First-principles data

A (110) slab of Ga₄CuCo₅ (P4/mmm) (6.0 Å film) was studied in r²SCAN (remark: doubtful), where its density of states N(E) averaged over approximately E_F ± 0.2 eV equals 0.545 states/eV per atom, its electron spin polarization in an energy window around E_F equals -25.80 % and its maximum site-projected spin moment equals 1.627 Bohr magnetons. A (110) slab of Al₂SbBi (I4̄2d) (4.4 Å film) was studied in vdW-DF2 (remark: doubtful: it includes the strain energy of another functional's geometry), where its specific surface energy equals 0.39 J/m2. Within PBEsol+DMFT, AuCo₄Ti (F4̄3m) is found to have a max. long-lived d moment (PM state) of 0.669 Bohr magnetons and a max. instantaneous d moment of 1.630 Bohr magnetons. Within r²SCAN, a (100) slab of GaAgO₂ (Pna2₁) (13.6 Å film) is found to have a valence band maximum below the vacuum level of 5.66 eV. A (100) slab of Zn₂Ni₆Pt (C2/m) (7.6 Å film) was studied in HSE, where its density of states N(E) averaged over approximately E_F ± 0.2 eV equals 0.257 states/eV per atom, its electron spin polarization in an energy window around E_F equals 5.28 % and its maximum site-projected spin moment equals 1.025 Bohr magnetons. Sr₄AsP₃F₄ (Cm) was studied in HSE, where its density of states N(E) averaged over approximately E_F ± 0.4 eV equals 0.137 states/eV per atom and its energy relative to the composition-weighted average of SrAsF and SrPF in their Cmcm forms equals 2.401 meV per atom. Within r2SCAN+SOC, CuHfGe₂ (P4/nmm) is found to have a density of states N(E) averaged over approximately E_F ± 0.4 eV of 0.348 states/eV per atom. Within r²SCAN, IrBaO₃ (P6₃mc) is found to have a ΔE_f of -1.82 eV per atom. Within r²SCAN, Rh incorporated on the Ir sublattice in IrNiCuS₄ (Imma) (1 in 4) is found to have a density of states N(E) averaged over approximately E_F ± 0.4 eV of 0.457 states/eV per atom. Within r²SCAN, a (112̄0) slab of In₂Pd₄LaMg (R3̄m) (11.3 Å film) is found to have a specific surface energy of 1.09 J/m2. Within HSE, a (112̄0) slab of NiPdF₂ (R3̄m) (7.1 Å film) is found to have a magnetization M of 0.40 μB per atom. Within HSE, a (001) slab of SnMgSr (Pnma) (8.7 Å film) is found to have a calculated electronic band gap of 0.50 eV. Within GGA-PBEsol, a neutral In-on-Zn antisite in Ag3Zn3In (P63/m) (28-atom cell) is found to have a density of states N(E) averaged over approximately E_F ± 0.4 eV of 0.227 states/eV per atom. Zn₃Cu₂Ag (P4/mmm) was studied in GGA-PBEsol, where its density of states N(E) averaged over approximately E_F ± 0.4 eV equals 0.228 states/eV per atom. A neutral Al antisite on the As site (next to 2 Al and 2 In) in AlIn₂AsSb₂ (Pm) (24-atom cell, from the pure elements) was studied in GGA-PBEsol (remark: doubtful), where its formation enthalpy equals 2.01 eV. Pd₂ErSi₂ (I4/mmm) was studied in GGA-PBEsol, where its ΔE_f equals -0.97 eV per atom. Within DFT-LDA, the (110) surface of Sc5Ag4Al (P4/mmm) (7.2 Å film) (remark: doubtful: it includes the strain energy of another functional's geometry) is found to have a specific surface energy of 1.43 J/m2. SnRh₄Sc₅ (P4/mmm) was studied in GGA-PBEsol, where its density of states N(E) averaged over approximately E_F ± 0.2 eV equals 0.383 states/eV per atom, its Hill shear modulus equals 52.28 GPa, its polycrystalline Young's modulus (Hill) equals 137.1 GPa, its elastic tensor component C11 equals 227.8 GPa, its elastic tensor component C12 equals 60.63 GPa and its elastic tensor component C13 equals 82.77 GPa. Within HSE, Co incorporated on the Si sublattice in eulytite (Bi₄Si₃O₁₂) (1 in 6) (remark: doubtful) is found to have a calculated largest gap near E_F of 2.197 eV. When undoped Bi4Si3O12 (I-43d) is measured, the optical gap is 4.35 eV (single crystal, transmission cut-off wavelength). Within HSE, Zn₃PtBa (I4mm) is found to have a density of states N(E) averaged over approximately E_F ± 0.4 eV of 0.435 states/eV per atom. Within PET-OMat-S+D3(BJ) (machine-learned potential), Pt substituting for Li in Cs2LiPO4 (Cmc21) (1 in 4) is found to have a substitution energy E_sub of 6.12 eV. Within rev-vdW-DF2, a neutral vacancy on the Ru sublattice in Ru₂ScP₂ (I4/mmm) (25-atom cell, from the pure elements) (remark: doubtful: it includes the strain energy of another functional's geometry) is found to have a formation enthalpy of 1.25 eV. Neutral interstitial F in MoRb₄S₄ (P4̄3m) (36-atom cell) was studied in r²SCAN, where its calculated largest gap near E_F equals 1.662 eV and its calculated HOMO-LUMO gap equals 0.000 eV. Within r²SCAN, PtSrTe (Cmcm) is found to have a lattice parameter a of 4.609 Å, a b of 7.957 Å, a c-axis lattice parameter of 8.689 Å, a volumetric mass density of 8.553 g/cm^3, a mean nearest-neighbor separation of 2.911 Å and an average distance from Sr to its 12 nearest neighbors of 3.432 Å. Within HISS, Sb incorporated on the Se sublattice in a sheet of ordered GaSe₀.₅S₀.₅ (1 in 8) (remark: doubtful) is found to have a conduction band minimum below the vacuum level of 5.40 eV. A (110) slab of Cu₅Mg (C2/m) (10.0 Å film) was studied in DFT-LDA, where its density of states N(E) averaged over approximately E_F ± 0.2 eV equals 0.340 states/eV per atom. Ag₃Pd (Pmmn) was studied in PET-OMat-S (machine-learned potential), where its ΔE_f equals -0.06 eV per atom. Within HISS, B substituting for Ge in clinopyroxene MgGeO3 (C2/c) (12.5% B) is found to have a calculated largest gap near E_F of 3.814 eV, a calculated HOMO-LUMO gap of 3.814 eV, a total spin magnetic moment of the cell of 1 Bohr magnetons and a maximum site-projected spin moment of 0.714 Bohr magnetons. Experimentally, undoped MgGeO3 (Pbca) has an optical gap of 5.68 eV (polycrystal, 295 K, diffuse reflectance). Within SevenNet-0 (machine-learned potential), the (110) surface of MgSc2Hf (P4/mmm) (11.3 Å film) is found to have a specific surface energy of 0.98 J/m2. A neutral Pt antisite on the Ga site (site 2 of 2) in Ga₃Pt₁₂Mg (P4/mmm) (32-atom cell, from the pure elements) was studied in SOGGA (remark: doubtful: it includes the strain energy of another functional's geometry), where its formation enthalpy equals 2.17 eV. Within GGA-PBEsol, a neutral Na-on-Al antisite in Cs2NaAlF6 (Fm-3m) (40-atom cell) is found to have a calculated largest gap near E_F of 7.227 eV and a calculated HOMO-LUMO gap of 0.000 eV. A (100) slab of PdSr₃Ba₂ (Immm) (11.0 Å film) was studied in r²SCAN, where its specific surface energy equals 0.47 J/m2.